Simulation summary

- hexagonal LiFeN (P63mc), [0001] axis strained uniaxially by -1.5%: DFT (PBEsol) (remark: without LO-TO splitting) top optical phonon 752 cm⁻¹
- TaS2, nanosheet, biaxially strained in plane by +1.6%: PET-MAD-S 1.6 (machine-learned potential) (remark: without LO-TO splitting) top optical phonon 351 cm⁻¹
- NbCoSn (F-43m), +1.5% biaxial strain in the (001) plane, other dimensions held: DFT (PBEsol) (remark: without LO-TO splitting) top optical phonon 245 cm⁻¹
- MnFeCo2 (I-4m2): PET-OMat-S (machine-learned potential) (remark: not the ground state; without LO-TO splitting) top optical phonon 248 cm⁻¹
- zincblende GaBi, -3% (110) biaxial strain: PET-MAD-S 1.6 (machine-learned potential) (remark: without LO-TO splitting) top optical phonon 202 cm⁻¹
- cubic AuZn3 (Pm-3m): DFT (PBE) (remark: without LO-TO splitting) top optical phonon 166 cm⁻¹
- zinc-blende ZnSe (F-43m): DFT (PBE) (remark: without LO-TO splitting) top optical phonon 194 cm⁻¹ [experimental value: highest zone-centre phonon = 205 cm⁻¹ (zinc blende, powder, 300 K, Raman scattering)]
- TiO2(B) (C2/m), at 4 GPa: Buckingham (force field) (remark: without LO-TO splitting) top optical phonon 955 cm⁻¹ [experimental value: TiO2 (C2/m): highest zone-centre phonon = 857 cm⁻¹ (nanostructure, Raman spectroscopy)]
- cubic KBaZrNbO6 (F-43m): DFT (PBEsol) (remark: without LO-TO splitting) top optical phonon 838 cm⁻¹
- rhombohedral V3CN2 (R32): MACE-MPA-0 (machine-learned potential) (remark: without LO-TO splitting) top optical phonon 496 cm⁻¹
- HgCdSTe (P3m1): PET-OMAD-S (machine-learned potential) (remark: without LO-TO splitting) top optical phonon 237 cm⁻¹
- rhombohedral NiCuAl2 (R3m): PET-OMat-S (machine-learned potential) (remark: without LO-TO splitting) top optical phonon 371 cm⁻¹
- tetragonal Ba2ZrSnO6 (P4/mmm): SevenNet-l3i5+D3(BJ) (machine-learned potential) (remark: without LO-TO splitting) top optical phonon 697 cm⁻¹
- Ge3Si (P-4m2): GFN1-xTB (tight binding) (remark: without LO-TO splitting) top optical phonon 319 cm⁻¹
- γ-CuCl, [110] axis strained uniaxially by +1.5%: GFN1-xTB (tight binding) (remark: without LO-TO splitting) top optical phonon 219 cm⁻¹ [experimental value: unstrained CuCl (F-43m): highest zone-centre phonon = 166 cm⁻¹ (4.2 K, inelastic neutron scattering)]
- cubic Cu2AuBi (F-43m): PET-MAD-S 1.6 (machine-learned potential) (remark: without LO-TO splitting) top optical phonon 97 cm⁻¹